Formula & Symmetry & System & measured & Method & Remark & Result \\
\hline
CrAu3 & I4/mmm & - & - & r2SCAN & - & lattice constant a 4.119 Å; lattice constant c 16.02 Å \\
HfTiS$_2$Se$_2$ & #10 & 2D sheet, 1 monolayer & - & r2SCAN & - & E$_{vac}$ − E$_{CBM}$ 5.59 eV \\
Hf$_2$Mo$_2$C$_3$ & #2 & neutral carbon monovacancy (V$_{C}$) (next to 4 Hf and 2 Mo), supercell size: 35 atoms & - & r2SCAN & - & mean radial displacement of the defect's first coordination shell (positive outward) 0.053 Å; maximum host-atom displacement 0.083 Å \\
Ti$_5$Mo$_3$ & #25 & - & - & r2SCAN+SOC & - & near-Fermi-level density of states (DOS, window half-width ≈ 0.4 eV) 1.341 states/eV per atom \\
Y$_2$SnN(10$\bar{1}$0) & #194 & 15.1-Å-thick slab & - & PBEsol & - & surface formation energy 1.59 J/m² \\
Mg$_2$SnZnO$_4$ & #6 & gallium replacing tin (Ga$_{Sn}$), 1/4 substitution & - & HSE06 & - & calculated maximum bandgap in the neighbourhood of the Fermi energy 1.995 eV; calculated HOMO-LUMO gap 0.000 eV \\
Tl3Al2GaSe4Te2 & Cm & - & - & HSE06+D3(BJ) & - & calculated energy gap 0.49 eV \\
NbNi$_4$(001) & #74 & 18.3-Å-thick slab & - & HSE06 & - & E$_{vac}$ − E$_F$ 4.60 eV \\
PbSn3Te3Se & Amm2 & - & - & PBEsol & - & cell volume per atom 30.4 Å3/atom \\
CsLi$_2$BiBr$_6$ & #148 & palladium replacing lithium (Pd$_{Li}$), 1/6 substitution & - & DD-r2SCANH & doubtful & calculated maximum bandgap in the neighbourhood of the Fermi energy 4.361 eV \\
CdHg$_2$Zn$_2$Se$_5$ & #119 & - & - & r2SCAN+D4 & - & heat of formation -0.56 eV per atom \\
Ta$_2$Mn & #139 & - & - & MACE-MPA-0 (machine-learned potential) & without LO-TO splitting & highest phonon wavenumber at q = 0 (without LO–TO splitting) 221 cm⁻¹ \\
In$_3$BiSe(100) & #11 & 13.0-Å-thick slab & - & PBEsol & - & surface formation energy 0.44 J/m² \\
V$_2$Ru(001) & #63 & 10.5-Å-thick slab & - & r2SCAN & - & E$_{vac}$ − E$_F$ 4.73 eV \\
YScAsTe(11$\bar{2}$0) & #160 & 10.0-Å-thick slab & - & PBEsol & - & surface formation energy 1.13 J/m² \\
Sr2SnO4 & P42/ncm & Se substituting for O (site 2 of 3), 1 in 16 & undoped Sr2SnO4 (Cmce): optical gap 4.6 eV (roughly, at an unstated temperature, by optical absorption) & LC-ωPBE & - & calculated maximum bandgap in the neighbourhood of the Fermi energy 8.152 eV; calculated HOMO-LUMO gap 8.152 eV \\